We ran DFT (PBE) on Pt3 S1 Se7 Ti1 [Pm] (uniaxial [010] strain of +2.4%) and found that its theoretical bandgap energy is 0.00 eV.

We ran PBE0@PBE on realgar (AsS) [P21/c] (+5.4% shear strain between [010] and [001]) and found that its theoretical bandgap energy is 2.90 eV. Experimentally, unstrained AsS (α-realgar, P21/c) has a band gap of 2.4 eV.

When trigonal Te [P3₂21] is calculated with HSE06@PBE, the theoretical bandgap energy is 0.53 eV. As measured, Te (P3221) has a band gap of 0.33 eV (298 K).

When ZnIn2O4 [Pnma] (at 3 GPa) is calculated with HSE06@PBE, the theoretical bandgap energy is 2.19 eV.

We ran HSE06@PBE on ordered InSe₀.₅S₀.₅ [P6̄m2] (P6̄m2-type order, 33% pairs of dissimilar atoms) and found that its theoretical bandgap energy is 1.07 eV.

We ran DFT (PBE) on cubic CsPbBr₃ and found that its theoretical bandgap energy is 1.78 eV.

We ran DFT (PBEsol) on S1 Zn1 [P3m1] and found that its theoretical bandgap energy is 2.02 eV. Measurements on S1 Zn1 (sphalerite, F-43m) find a band gap of 3.6 eV.

When O2 Sr1 [Fm3̄m] (under 4 GPa) is calculated with rev-vdW-DF2, the theoretical bandgap energy is 0.00 eV.

When MgZnO2 [P3m1] (P3m1 order with 17% unlike pairs) is calculated with r2SCAN meta-GGA, the theoretical bandgap energy is 1.80 eV. Experimentally, MgZnO2 (alloy, P63mc) has a band gap of 4.5 eV (film).

When Al1 B1 P2 [R3m] is calculated with DFT (PBE), the theoretical bandgap energy is 0.58 eV.

When LuCo3P2 [P6/mmm] is calculated with r2SCAN meta-GGA, the theoretical bandgap energy is 0.00 eV.

When SiGe [Imm2] (on the lattice of SiSn) is calculated with RPBE, the theoretical bandgap energy is 0.00 eV. Measurements on Si0.5Ge0.5 (alloy, amorphous) find an optical gap of 1.43 eV (film, hydrogenated a-Si,Ge:H, about 50 at.% Ge, magnetron sputtered, Tauc plot).